First-principles data

Q: What does PET-OMat-S (machine-learned potential) give for InTi2YC (P4/mmm, tetragonal)?
A: The B0 is 112 GPa.

Task: estimate the HSEsol result for zirconium monosilicide (F-43m, cubic).
Answer: calculated band gap 0.38 eV
In experiments on ZrSi (phase not stated), the band gap is 0 eV (metallic, no gap).

Task: estimate the r2SCAN result for MnFeGa2 (Fm-3m) (on the lattice of MnFeAl2) (remark: without LO-TO splitting).
Answer: highest-frequency Γ mode without LO–TO splitting 256 cm⁻¹

Task: estimate the PBEsol result for lead metaniobate (C2/m, monoclinic) (remark: without LO-TO splitting).
Answer: highest-frequency Γ mode without LO–TO splitting 817 cm⁻¹

Task: estimate the r2SCAN result for Cd2Ga2O5 (R3m).
Answer: volume per atom 12.5 A^3/atom

Task: estimate the r2SCAN result for Ga4C2SSe (I-4, tetragonal).
Answer: B0 110 GPa

Task: estimate the optB86b-vdW result for TlWOBr4 (C2/m, monoclinic).
Answer: calculated band gap 0.00 eV

Q: What does PBEsol give for vanadium carbide (Cmcm, orthorhombic)?
A: The mass per unit volume is 6.399 g/cm3, the average nearest-neighbor distance is 1.985 Å, the a is 2.967 Å, the b is 7.542 Å, the lattice constant c is 2.920 Å and the ⟨d⟩ from the C site to its 2 NNs is 1.829 Å.
Experimentally, VC (Fm-3m) has a density of 5.77 g/cm³ (specific gravity).

Q: What does PBEsol give for AgCuSc2Se4 (Cm, monoclinic) (at 1.5 GPa)?
A: The lowest zone-center optical phonon frequency (negative if imaginary) is 61.12 cm⁻¹.

Task: estimate the r2SCAN result for Al2Ag2STeSe2 (C2, monoclinic) (-1% biaxial strain in the (001) plane).
Answer: lowest zone-center optical phonon frequency (negative if imaginary) 29.65 cm⁻¹, ⟨ε∞⟩ 6.311 and direction-averaged n(0) 2.512

Task: estimate the r2SCAN result for SnMnNa2S4 (I-4, tetragonal).
Answer: average electron effective mass 0.58 m_0

Q: What does r²SCAN-L give for AgLaSrGe (F-43m, cubic)?
A: The E_f is -0.53 eV atom⁻¹.

Q: What does MS1 give for strontium scandate (Ama2, orthorhombic)?
A: The E_f is -3.28 eV atom⁻¹.

Task: estimate the vdW-DF2 result for Ti3O (R-3c, rhombohedral).
Answer: calculated band gap 0.00 eV

Q: What does LDA give for hexagonal CsVCl3 (P63/mmc) (remark: not the ground state)?
A: The maximum spin magnetic moment on a single atom is 2.189 Bohr magnetons.
When it is measured, the ordered moment is 1.97 μB (for V, extrapolated to 0 K, by neutron scattering).

Q: What does LDA give for Pb5Se4Te (C2/m, monoclinic)?
A: The shear modulus (VRH average) is 33.39 GPa, the Young's modulus (Voigt–Reuss–Hill average) is 83.65 GPa, the ν_VRH is 0.253, the longitudinal wave speed cL in a polycrystal is 3.392 km s⁻¹, the transverse elastic wave velocity in the polycrystal is 1.951 km s⁻¹ and the Debye temperature ΘD from the average sound velocity is 212.4 K.